vacancy-ordered double perovskite Cs2TeBr6, (111)-oriented surface, 12.6 Å thick | r2SCAN | electron affinity χ 3.77 eV
MgSnN2, (100) surface slab, ~9 Å thick ({10-10} of the parent hexagonal lattice) | r2SCAN | ionization potential 4.90 eV
Ge4Si11C [Pm], neutral silicon vacancy defect (VSi) (site 6 of 11), calculated in a cell of 32 atoms | r2SCAN | average DOS within approximately ±0.4 eV of the Fermi level 0.129 states/eV per atom
Cr2C [R-3m], (11-20)-oriented surface, 4.1 Å thick | HSE06 | work function φ 4.00 eV
La3TiBi5 [P63/mcm], calcium incorporated on the lanthanum sublattice (CaLa), 1 out of 12 | LDA (remark: doubtful: it includes the strain energy of another functional's geometry) | substitution energy 0.44 eV
kesterite Cu2ZnGeS4, gold incorporated on the zinc sublattice (AuZn), 1 out of 4 | PBEsol | calculated largest gap near EF 0.423 eV | calculated gap between the highest occupied and lowest unoccupied levels 0.000 eV; vs measured: undoped Cu2ZnGeS4 (I-4): band gap 2.25 eV (single crystal, spectroscopic ellipsometry at room temperature)
V8N [P42/mnm], (100)-oriented surface, 8.6 Å thick | PBEsol | specific surface energy 2.96 J m⁻²
Zr6ZnSb2 [P31m], neutral zirconium vacancy defect (VZr) (11-fold site), calculated in a cell of 27 atoms | optPBE-vdW | average DOS within approximately ±0.4 eV of the Fermi level 0.937 states/eV per atom
In3NAsSb [Cm], neutral indium vacancy defect (VIn) (site 2 of 3), calculated in a cell of 36 atoms | r2SCAN (remark: doubtful: the result may have an error that comes from the set-up or the analysis) | average outward displacement of the defect's nearest neighbors 0.137 Å
ZnGaNO [Pmc21] | PBEsol | bulk modulus B0 161 GPa
AgZn2GaSe4 [Pm], lead incorporated on the gallium sublattice (PbGa), 1 out of 4 | HSE06 (remark: doubtful: it includes the strain energy of another functional's geometry) | substitution energy 1.44 eV
ScAlO3 perovskite [Pnma], Ba substituting for Sc, 1 in 8 | SevenNet-l3i5+D3(BJ) (machine-learned potential) | substitution energy 5.49 eV
NbRu2RhAl2 [P4mm], cobalt incorporated on the ruthenium sublattice (CoRu) (14-fold site), 1 out of 8 | PBEsol | substitution energy 0.47 eV
CsPbBiCl6 [P312] | PBEsol | V/N 38.2 Å3/atom
La2FeSnO6 [R-3], (11-20)-oriented surface, 5.8 Å thick | r²SCAN+rVV10 (remark: not the ground state) | magnetization M 0.40 μB/atom
LuPtSn [P31m], neutral platinum antisite on the tin site (PtSn), 27-atom supercell, referenced to the pure elements | HSE06 (remark: doubtful: it includes the strain energy of another functional's geometry) | E_f 0.30 eV
Au4Al [I4/m], neutral aluminum antisite on the gold site (AlAu), calculated in a cell of 25 atoms | PBEsol | average outward displacement of the defect's nearest neighbors -0.039 Å | max. displacement of host atoms 0.182 Å
DyRuAsO [P4/nmm], (100)-oriented surface, 4.0 Å thick | PBEsol+SOC | specific surface energy 1.50 J m⁻²
Ni2Nb4S8TeSe3 [P1] | r2SCAN (remark: doubtful: it includes the strain energy of another functional's geometry) | enthalpy of mixing ΔH_mix from the C2/m end members NiNb2S4Se2 and NiNb2S4Te2 -0.104 meV atom⁻¹
Al2PSb [Pmc21], (110)-oriented surface, 10.6 Å thick | PBEsol | electron affinity χ 3.99 eV
Cd4STe3 [Pmm2], Bi substituting for Te (site 2 of 2), 1 in 12 | LDA (remark: doubtful: it includes the strain energy of another functional's geometry) | substitution energy 1.76 eV
La4RuAu3 [Pmm2] | r²SCAN+SOC | average DOS within approximately ±0.4 eV of the Fermi level 0.688 states/eV per atom
LaYAu4, (101) surface slab, roughly 10 angstroms thick | TASK | calculated energy gap 0.00 eV
Ta4Ir5Zn [P4/mmm], (110) surface, 8.1 Å film | PET-OMat-S (machine-learned potential) | specific surface energy 2.55 J m⁻²